Computed values

r2SCAN gives Mn3W deposited on a-Al2O3 (remark: a learned potential made the glass; this method failed a lab check: effective work function on HfO₂) an effective work function (EWF) of 4.18 eV.
HSE06+SOC predicts that the AlAs/In0.0625Ga0.9375As0.8125P0.1875 interface, pseudomorphic on GaAs(001) has a CBO (In0.0625Ga0.9375As0.8125P0.1875 relative to AlAs) of -0.0645 eV, a VBO (AlAs relative to In0.0625Ga0.9375As0.8125P0.1875) of -0.514 eV, a calculated band gap of AlAs of 1.97 eV and a calculated band gap of In0.0625Ga0.9375As0.8125P0.1875 of 1.39 eV.
r²SCAN+rVV10 gives BiOF(001) (P4/nmm) on a MgO(100) (Fm-3m) substrate a work per unit area to separate the interface into two free surfaces of 0.625 J/m², a shortest interfacial contact distance of 2.10 angstrom and an interface dipole (ID) of 0.0854 eV.
r²SCAN+rVV10 with HSE06 band edges predicts that SrNb2O6(010) (P21/c) on an AlP(110) (F-43m) substrate has a VBO (SrNb2O6 relative to AlP) of -2.73 eV and a CBO (SrNb2O6 relative to AlP) of -0.485 eV.
r²SCAN+rVV10 with HSE06 band edges gives Bi(0001) on TiO2(101) (anatase type) a barrier height ΦBn of 0.299 eV.
r²SCAN+rVV10 with HSE06 band edges predicts that Fm-3m RbF(100) on P-62m SrP(10-10) has a VBO (RbF relative to SrP) of -6.59 eV and a CBO (RbF relative to SrP) of 0.0119 eV.
r²SCAN+rVV10 with HSE06 band edges gives Y2SiO5(10-1) (C2/c) on a TaON(11-1) (P21/c) substrate a VBO (Y2SiO5 relative to TaON) of -2.07 eV and a CBO (Y2SiO5 relative to TaON) of 1.41 eV.
r²SCAN+rVV10 gives MoB2(10-14) (R-3m) on a RbHoS2(10-14) (R-3m) substrate a shortest interfacial contact distance of 2.58 angstrom and an interface dipole (ID) of 1.62 eV.
r²SCAN+rVV10 gives Ag(111) (Fm-3m) on a Pt2Ge(11-21) (P-62m) substrate a work per unit area to separate the interface into two free surfaces of 2.44 J/m², a shortest interfacial contact distance of 2.71 angstrom and a contact potential of -0.633 eV.
r2SCAN gives a-SiO2/(Ac,Be)Ox/a-HfO2 (Ac:Be = 75:25 in the interlayer) (remark: a learned potential made the glass) a Vth shift of -0.447 V, an extra thickness of 2.73 angstrom and a per-cation energy referenced to the corresponding crystalline oxide of -0.512 eV.
r2SCAN predicts that Re deposited on a-SiO2 (remark: a learned potential made the glass) has an effective work function (EWF) of 4.22 eV, a vacuum WF of the gate electrode with the dielectric removed of 4.46 eV and an unrelaxed work of separation of 1.18 J/m².
r²SCAN+rVV10 gives Ni(111) on spinel-structured ZnAl2O4(001) a metal–substrate distance of 1.58 angstrom.
r²SCAN+rVV10 with HSE06 band edges gives a MoS2/ZrSSe heterobilayer a CBO (MoS2 relative to ZrSSe) of 0.773 eV.
r²SCAN+rVV10 predicts that TiAl(110) (P4/mmm) on a Ba2NF(0001) (R-3m) substrate, coincidence cell 2 (remark: this method failed a lab check: work of separation) has a work per unit area to separate the interface into two free surfaces of 1.21 J/m².
r²SCAN+rVV10 predicts that Sn(100) (I41/amd) on a HoMg(100) (Pm-3m) substrate, coincidence cell 2 has a work per unit area to separate the interface into two free surfaces of 2.43 J/m², a shortest interfacial contact distance of 2.94 angstrom and a contact potential of 1.11 eV.
r²SCAN+rVV10 predicts that Ti3AlC2(0001) (P63/mmc) on an InSb(111)A (F-43m) substrate (remark: this method failed a lab check: work of separation) has a work per unit area to separate the interface into two free surfaces of 2.91 J/m².
r²SCAN+rVV10 predicts that Xe(100) (Fm-3m) on an InSb(100) (F-43m) substrate has a work per unit area to separate the interface into two free surfaces of 0.133 J/m², a shortest interfacial contact distance of 4.08 angstrom and an interface dipole (ID) of -0.215 eV.
r2SCAN predicts that BaCuScTe3 [Cmcm] has a magnetic moment of 0.00 Bohr magnetons per atom.
HSE06 with r²SCAN's spin-orbit shift gives a WSeTe/MoS2 heterobilayer a calculated band gap of MoS2 of 2.07 eV and a calculated band gap of WSeTe of 1.49 eV.
HSE06+SOC gives In0.0625Al0.9375N/Al0.5Ga0.5N on GaN(0001) (remark: this method failed a lab check: barrier for holes) a VBO (In0.0625Al0.9375N relative to Al0.5Ga0.5N) of -0.207 eV.
r²SCAN+rVV10 predicts that I41/amd Sn(110) on P21/c As2Se3(010) (remark: this method failed a lab check: work of separation) has a work per unit area to separate the interface into two free surfaces of 0.395 J/m².
r²SCAN+rVV10 with HSE06 band edges predicts that MoSe2 on WSTe has a CBO (MoSe2 relative to WSTe) of -0.776 eV.
r²SCAN+rVV10 with HSE06 band edges gives Ia-3 Pr2O3(110) on I-42d CuGaS2(101) (remark: 4f levels left out) a VBO (Pr2O3 relative to CuGaS2) of -1.38 eV and a CBO (Pr2O3 relative to CuGaS2) of 1.48 eV.
r²SCAN+rVV10 gives Mg(10-10) (P63/mmc) on a TaNi2(001) (I4/mmm) substrate a work per unit area to separate the interface into two free surfaces of 3.19 J/m², a shortest interfacial contact distance of 2.61 angstrom and a contact potential of -1.64 eV.
r²SCAN+rVV10 predicts that Sb2Te3(0001) (R-3m) on a Cu2CdGeS4(010) (Pmn21) substrate has a work per unit area to separate the interface into two free surfaces of 0.281 J/m², a shortest interfacial contact distance of 3.48 angstrom and an interface dipole (ID) of -0.0426 eV.
r²SCAN+rVV10 with HSE06 band edges gives R-3m RbLaS2(10-14) on P42/mnm TiO2(100) a VBO (RbLaS2 relative to TiO2) of 1.60 eV and a CBO (RbLaS2 relative to TiO2) of 1.66 eV.
r²SCAN+rVV10 gives I41/amd BaCu2O2(100) on P-4m2 AlGaAs2(100) [zincblende (110)], fit 2 a work per unit area to separate the interface into two free surfaces of 0.943 J/m², a shortest interfacial contact distance of 1.78 angstrom and an interface dipole (ID) of -1.43 eV.
r2SCAN predicts that SrMgO2 [P3121] has an E_f of -2.85 eV/atom.
r²SCAN+rVV10 gives Ta(110) (Im-3m) on a Ge(100) (Fd-3m) substrate, coincidence cell 3 a shortest interfacial contact distance of 2.59 angstrom and an interface dipole (ID) of 0.508 eV.
r2SCAN predicts that orthorhombic MnCoSi [Pnma] has a volume of 12.0 Å3/atom. Experiment gives MnCoSi (Pnma) a volume of 12.27 Å³/atom (diffraction).
r²SCAN+rVV10 with HSE06 band edges gives P4/nmm BiOCl(001) on I41/amd TiO2(112) a VBO (BiOCl relative to TiO2) of 0.255 eV and a CBO (BiOCl relative to TiO2) of 0.0253 eV.
r²SCAN+rVV10 with HSE06 band edges gives Na3As(0001) (P63/mmc) on a BaSnO3(100) (Pm-3m) substrate a VBO (Na3As relative to BaSnO3) of 2.46 eV and a CBO (Na3As relative to BaSnO3) of 0.597 eV.